Computed values

r2SCAN predicts that sodium calcium manganese telluride (Na₄Ca₅Mn₂Te₉) (I4/mmm, tetragonal) has a calculated band gap of 1.98 eV.
PBE predicts that intermetallic TaRe₃ (Pm3̄n, cubic) has a calculated band gap of 0.00 eV.
r2SCAN+rVV10 gives Si₁₆Sb₆As₃₂Te₉ (P3̄, trigonal) a calculated band gap of 0.27 eV.
DD-r2SCANH with spin-orbit coupling gives La₃BN₄ (R3̄c, rhombohedral) a calculated band gap of 2.25 eV.
r2SCANh predicts that lithium aluminum tin phosphide (LiAlSn₂P₄) (I4̄, tetragonal) has a calculated band gap of 2.04 eV.
DD-r2SCANH with spin-orbit coupling predicts that Ruddlesden-Popper ZrBa₂S₄ has a calculated band gap of 1.76 eV.
r2SCAN gives VCr4Al2C3 (R-3m) a calculated band gap of 0.00 eV.
HSE06 gives BeTe (P63mc) a calculated band gap of 2.90 eV. When BeTe (F-43m) is measured, the band gap is 2.8 eV.
r2SCAN gives titanium iridium phosphide (TiIrP) (F4̄3m, cubic) a calculated band gap of 1.17 eV.
r2SCAN gives LiMgGa2 (I4/mmm) a calculated band gap of 0.00 eV.
r2SCAN predicts that GeReO4 (I41md) has a calculated band gap of 0.00 eV.
r2SCAN gives LiOsO3 (Pnnm) a calculated band gap of 0.55 eV.
evGW0 predicts that rhodium niobium oxide (RhNbO₄) (I4₁md, tetragonal) has a calculated band gap of 1.96 eV.
r2SCAN gives nickel bismuth sulfide (Ni₃Bi₂S₂) (R3̄m, rhombohedral) a calculated band gap of 0.00 eV. As measured, Ni3Bi2S2 (C2/m) has a band gap of 0 eV (a metal, no gap).
r2SCAN predicts that θ-tantalum(III) nitride (P6̄m2, hexagonal) has a calculated band gap of 0.00 eV. As measured, TaN (ε, hexagonal B35) has a band gap of 0 eV (a metal, no gap).
DD-r2SCANH gives Be₃HCl₅ (Cc, monoclinic) a calculated band gap of 10.22 eV.
r2SCAN+rVV10 predicts that YO(OH) (yttrium oxide hydroxide) (Pm, monoclinic) has a calculated band gap of 4.70 eV.
PBE gives calcium gold nitride (Ca₂AuN) (Cmcm, orthorhombic) a calculated band gap of 0.00 eV.
G0W0 with spin-orbit coupling gives Ca2HIO6 (P1) a calculated band gap of 5.48 eV.
r2SCAN gives MnIrPtZn (P4mm) a calculated band gap of 0.00 eV.
r2SCAN gives LiPd2GaO6 (C2/m) a calculated band gap of 1.88 eV.
r2SCAN+rVV10 gives TiTeI (P2₁/m, monoclinic) a calculated band gap of 0.00 eV.
r2SCAN gives holmium gallium sulfide (Ho₃GaS₆) (Cmc2₁, orthorhombic) (remark: 4f levels left out) a calculated band gap of 2.48 eV. Experiment gives Ho3GaS6 (Cmc21) a band gap of 3.03 eV (powder, optical absorption edge).
r2SCAN gives intermetallic VFeBe₄ (P3̄m1, trigonal) a calculated band gap of 0.00 eV.